compound	symmetry	method	remark	enthalpy of formation [eV atom⁻¹]	measured
ordered Sn₀.₃₇₅Ge₀.₃₇₅Si₀.₂₅	Pmm2, No. 25	LAK	doubtful: it includes the strain energy of another functional's geometry	0.2	-
LaCuZnGe₂	I-4m2, No. 119	HSE06	doubtful: it includes the strain energy of another functional's geometry	-0.6	-
IrNiSi₄	P4/mmm, No. 123	OFR2	-	-0.5	-
CaZn₃SeTe₃	R3m, No. 160	LDA	-	-0.7	-
AgAuBr2Cl2	P-1	rVV10	-	-0.5	-
V2Ir3Ga	P4/mmm	PBEsol	-	-0.5	-
Ta3MoW4	Cmmm	r2SCAN	-	-0.1	-
Hg₂Mg₃S₃Te₂	R3m, No. 160	LDA	doubtful: it includes the strain energy of another functional's geometry	-0.8	-
Cu₃Pt	I4/mmm, No. 139	WC	-	-0.1	Cu3Pt (Pm-3m): formation enthalpy -43.2 kJ/mol
BiSeI	P6₃mc, No. 186	r2SCAN+D3(BJ)	-	-0.6	BiSeI (Pnma): formation enthalpy -103 kJ/mol (at 298 K, by electromotive force measurements)
Cu₂Al₂Se₃Te	C2, No. 5	LDA	-	-0.5	-
LiSn	P2/m, No. 10	HSE06	doubtful: it includes the strain energy of another functional's geometry	-0.3	LiSn (ζ): formation enthalpy -70.2 kJ/mol
Sn₄GeS₄Se₆	P3m1, No. 156	optB88-vdW	-	-0.3	-
ZrTaIr₆	P4/mmm, No. 123	PBEsol	-	-0.7	-
LiInS2	R-3m	r2SCAN	-	-1.1	-
In₅N₂As₃	Imm2, No. 44	HSE06	doubtful: it includes the strain energy of another functional's geometry	0.0	-
Cu3Au-type Pt₃Sn	-	HSE06	-	-0.5	formation enthalpy -200.8 kJ/mol (298 K, direct calorimetry)
BaHfP2O8	C2/m	SevenNet-0+D3(BJ) (machine-learned potential)	-	-3.0	-
YMo2Si2C	P4/mmm	SCAN+rVV10	-	-0.5	-
SrLa2TiO6	C2/m	HSE06	-	-3.3	-
MgScCu	I4mm, No. 107	LDA	-	-0.1	-
SrPtP	P6₃/mmc, No. 194	HSE06	doubtful: it includes the strain energy of another functional's geometry	-1.2	-
Ba₄P₂FBr	P2/m, No. 10	r2SCAN	-	-2.0	-
Ga₂AlBP₄	Amm2, No. 38	MACE-MPA-0 (machine-learned potential)	-	-0.3	-